Simulation summary

Compound	Symmetry	System	Theory	Remark	ΔE_f [eV per atom]	lab value
Sb2O5	Cmcm	-	r²SCAN	doubtful: it includes the strain energy of another functional's geometry	-1.40	Sb2O5 (C2/c): formation enthalpy = -971.9 kJ/mol (298 K, Barin thermochemical tables)
fluorite-type PtAl2	Fm-3m	-	PBE	doubtful: it includes the strain energy of another functional's geometry	-0.90	formation enthalpy = -252 kJ/mol (quoted from the de Boer and Pretorius compilations)
Cs2PtF6	Fm-3m	-	PET-MAD-S 1.6 (machine-learned potential)	-	-2.43	-
Hf2Au	I4/mmm	-	r²SCAN	doubtful: it includes the strain energy of another functional's geometry	-0.47	-
4Hb-TaSe2	P63/mmc	sheet, 1 layer	MACE-MPA-0 (machine-learned potential)	doubtful: it includes the strain energy of another functional's geometry	-0.78	-
BiSbTe3	R-3m	two-dimensional structure, thickness 1 layer	r²SCAN+D3(BJ)	doubtful: it includes the strain energy of another functional's geometry	-0.13	-
PbSi5Ge6	Cm	-	rSCAN	doubtful: it includes the strain energy of another functional's geometry	0.10	-
InGaSe2	Cm	sheet, 1 layer	PET-OMAD-S+D3(BJ) (machine-learned potential)	-	-0.36	-
KNaTeO3	P3	-	PBEsol	-	-1.52	-
Zr4C3N	Pm-3m	-	PET-OMat-S (machine-learned potential)	-	-1.19	-
TaNbSb2O10	P1	-	PBE	-	-2.03	-
HfTiO4	C2/m	-	PBEsol	-	-3.35	HfTiO4 (orthorhombic alpha-PbO2 type, disordered, Pbcn): formation enthalpy = -2034 kJ/mol (powder, 298 K, oxide-melt solution calorimetry with tabulated oxide enthalpies)
L12 ZnPt3	-	-	PBE	-	-0.31	-
InGaBi2	P-4m2	-	PET-OMat-S (machine-learned potential)	-	0.06	-
YSc2N3	P-3m1	-	PBEsol	-	-1.98	-
matlockite-type BiOBr	-	-	optB86b-vdW	doubtful: it includes the strain energy of another functional's geometry	-1.40	formation enthalpy = -297 kJ/mol
K2PO3F	Pnma	-	LAK	doubtful: it includes the strain energy of another functional's geometry	-2.67	-
Co2Cu2In3Al3	Pm	-	revPBE	-	-0.08	-
Ta2CuAl	Pmmm	-	LDA	doubtful: it includes the strain energy of another functional's geometry	-0.04	-
TaN	P-62m	-	PBE	-	-1.20	TaN (phase not stated): formation enthalpy = -59 kcal/mol (298 K)
epsilon-GaTe	P-6m2	-	LDA	-	-0.31	GaTe (C2/m): formation enthalpy = -78 kJ/mol (298 K, calorimetry)
MoWSe4	C2/m	sheet, 1 layer	rev-vdW-DF2	doubtful: it includes the strain energy of another functional's geometry	-0.52	-
TaNbCP	P-6m2	-	LDA	doubtful: it includes the strain energy of another functional's geometry	-0.09	-
HfSnS2Se2	Pm	-	RPBE	doubtful: it includes the strain energy of another functional's geometry	-0.76	-